Calculated properties

## tetragonal MoNi6Al [P4/mmm, No. 123]
HSE06 results
mean atomic volume: 11.2 Å³/atom

## double perovskite Ba2MgWO6 [Fm-3m]
rSCAN results
mean atomic volume: 13.4 Å³/atom
experiment: volume = 13.35 Å³/atom (diffraction)